Calculated properties

According to r2SCAN meta-GGA, ZrBi₂CaO₆ (R3) has a ΔHf of -2.4 eV per atom.
At the r2SCAN meta-GGA level, Mn₃Si₂Te₆ (P-31c) (at 1.5 GPa) (remark: not the ground state) shows a calculated energy gap of 0.0 eV.
According to r2SCAN meta-GGA, KHfTe2 (R3m) has a second-order elastic constant C13 of 25.30 GPa, a second-order elastic constant C33 of 66.67 GPa, a second-order elastic constant C44 of 23.17 GPa, a VRH Poisson's ratio of 0.260, a polycrystalline longitudinal sound velocity of 3.267 km/s and a transverse sound velocity vt of the polycrystalline aggregate of 1.860 km/s.
At the rSCAN level, Au₃PS₄ (I-42m) (remark: doubtful: the gap is so narrow that the bands may be crossed or inverted) shows a calculated energy gap of 0.1 eV.
According to DFT (PBEsol), PdCoFe₂ (Cmmm) (+1% biaxial strain in the (001) plane) has a maximum first-shell bond length around palladium of 3.200 Å and a strain along the (001) plane normal of -0.878 %.
According to r²SCAN+rVV10, Se (R-3) (at 1.5 GPa) has a mean atomic volume of 25 A^3/atom. In the lab, Se (R-3) at ambient pressure shows a volume of 27.51 Å³/atom (diffraction).
According to DFT-LDA, Hg₃PI₃ (Pm) (on the lattice of Hg3AsI3) has a hole effective mass mh* harmonically averaged over directions of 0.216 m₀.
At the OFR2 level, Al₅PSb₄ (R3m) (+0.5% biaxial strain in the (0001) plane) shows a calculated direct gap Eg,dir of 0.444 eV.
At the DSH level, CO2 (Pa-3) (-1.5% uniaxial strain along [110]) shows a calculated energy gap of 12.3 eV.
According to MACE-MPA-0 (machine-learned potential), MgCdZn2O4 (Pm) (+1% biaxial strain in the (010) plane) has a strain energy Es of 1.323 meV/atom and an average in-plane normal stress (+ tensile, − compressive) of 1.603 GPa.
According to r2SCAN meta-GGA, KNa3I4 (Cmmm) has an electron effective mass of 0.31 m₀.
At the MS-B86bl level, SbAl3N2P2 (P3m1) (remark: doubtful: it includes the strain energy of another functional's geometry) shows a ΔHf of -0.4 eV per atom.
At the r2SCAN meta-GGA level, YbPdAs (P-62m) (at 2 GPa) (remark: doubtful: the pseudopotential, basis or grid may have caused an error) shows a mean atomic volume of 18 A^3/atom.
At the DFT (PBEsol) level, cubic Laves phase Co₂Sc shows a second-order elastic constant C44 of 70.15 GPa, a highest spin magnetic moment among all atomic sites of 0.842 Bohr magnetons, a VRH Poisson's ratio of 0.227, a polycrystalline longitudinal sound velocity of 5.012 km/s, a transverse sound velocity vt of the polycrystalline aggregate of 2.979 km/s and a θD from elastic constants of 418.1 K. When it is measured, the Debye temperature is 457 K (MgCu2 type, calorimetric, extrapolated to 0 K).
At the PBEsol+DMFT level, CuZnBa₄F₁₂ (C2/m) shows a largest screened d-shell local moment in the paramagnetic phase of 0.968 Bohr magnetons and a maximum instantaneous local moment of a d shell of 0.987 Bohr magnetons.
According to MACE-MPA-0 (machine-learned potential), SnSi₇C₂ (Cm) has a mean atomic volume of 17 A^3/atom.
According to PET-OMat-S (machine-learned potential), MgZrCu (P4/nmm) has a compression modulus of 66 GPa.
According to DFT (PBEsol), NiCa₄Se₅ (R-3m) has a ΔHf of -1.6 eV per atom.
According to TM, Co5Pt6 (Immm) (remark: doubtful: it includes the strain energy of another functional's geometry) has a ΔHf of 0.0 eV per atom.
At the PBEsol+DMFT level, AgCoW₂ (Pmm2) shows a largest screened d-shell local moment in the paramagnetic phase of 0.264 Bohr magnetons, a maximum instantaneous local moment of a d shell of 1.518 Bohr magnetons and a mass enhancement m*/m of 1.222.
At the r²SCAN+rVV10 level, MoZrTi₂S₈ (P2/m) (-2.25% uniaxial strain along [100], other dimensions held) shows a near-Fermi-level density of states (DOS, window half-width ≈ 0.4 eV) of 0.299 states/eV per atom, a spin polarization around the Fermi energy of 29.39 % and a highest spin magnetic moment among all atomic sites of 1.275 Bohr magnetons.
According to WC, a two-dimensional structure of SnSe has an ionization potential of 4.2 eV.
According to DFT-LDA, Mo₂SnSe₄Te₂ (P3m1) (remark: doubtful: it includes the strain energy of another functional's geometry) has a ΔHf of -0.3 eV per atom.
At the WC level, Co₂GdGe₂ (I4/mmm) (+4.5% shear strain between [001] and [100]) shows a magnetization M of 0.0 μB per atom.